Simulation summary

With PBEsol+D3(BJ), we obtain for ZnCdSn2O6 (R3) a calculated bandgap of 1.2 eV.
With WC, we obtain for t-HfO2 a bulk modulus B of 206 GPa. Experiment gives HfO2 (PbCl2 type, Pnma) a bulk modulus of 340 GPa.
Calculations on trigonal Cd2Zn2S3Se (P3m1, #156) (with the lattice vectors of Mg2Zn2S3Se) with DFT (PBE) yield a directionally averaged hole effective mass (harmonic mean) of 0.343 m0.
Calculations on trigonal NbVN2 (P3m1, #156) ((0001) in-plane biaxial strain of -1%) with DFT (PBE) yield a near-Fermi-level density of states (DOS, window half-width ≈ 0.2 eV) of 0.370 states/eV per atom, a strain energy of 4.217 meV per atom and a half-trace of the in-plane stress tensor (compression negative) of -6.753 GPa.
With PET-OMAD-S (machine-learned potential), we obtain for fluorite-type PtAl2 (Fm-3m, #225) ((001) in-plane biaxial strain of +2%) a cell volume per atom of 17 Å3/atom. In experiments on unstrained PtAl2 (Fm-3m), the volume is 17.20 Å³/atom (diffraction).
With DFT (PBE), we obtain for orthorhombic Hf3CoPd2Ge3 (Amm2, #38) a near-Fermi-level density of states (DOS, window half-width ≈ 0.2 eV) of 0.591 states/eV per atom.
Calculations on orthorhombic CoPd2Ni (Cmmm, #65) with DFT (PBE) yield a total magnetic moment per atom of 0.8 μB/atom.
With rev-vdW-DF2, we obtain for Pb3TeO6 (Cmcm) (remark: doubtful) a directionally averaged hole effective mass (harmonic mean) of 1.426 m0.
Calculations on orthorhombic ScNbMo2Fe2 (Imm2, #44) (under uniaxial strain of +0.5% in the [010] direction) with SevenNet-l3i5 (machine-learned potential) yield a strain energy of 0.125 meV per atom and a uniaxial stress σ (positive in tension) of 0.543 GPa.
With PET-OMAD-S (machine-learned potential), we obtain for beta-tridymite SiO2 (P63/mmc, #194) a cell volume per atom of 17 Å3/atom. As measured, it has a volume of 15.23 Å³/atom (diffraction).
Calculations on tetragonal CsSn4As3 (P4/mmm, #123) with DFT-LDA yield a calculated density of 5.705 g/cm³, an avg. NN distance rNN of 2.979 angstrom, an a of 4.861 angstrom, a unit-cell parameter c of 10.25 angstrom and a Sn-site bond length averaged over the 8 nearest neighbours of 3.168 angstrom.
Calculations on cubic Ni4N with DFT (PBE) yield a cell volume per atom of 10 Å3/atom.
With DFT (PBE), we obtain for tetragonal Pb2TiSiO6 (P4/mmm, #123) (under 2.5 GPa pressure) a relative volume change of -1.309 %.
Calculations on a nanosheet of GeSb2SeTe3 (+3.6% in-plane uniaxial strain perpendicular to the shortest lattice vector, other dimensions fixed) with PBE0@PBE yield a calculated Eg (direct) of 1.621 eV.
With rSCAN, we obtain for ZrNb3O8 (Pmm2) (remark: doubtful: it includes the strain energy of another functional's geometry) an E_f of -2.7 eV per atom.
With hybrid DFT (HSE06), we obtain for cubic SrTiO3 (Pm-3m) a calculated bandgap of 3.3 eV. Experimentally, it has a band gap of 3.2 eV (298 K).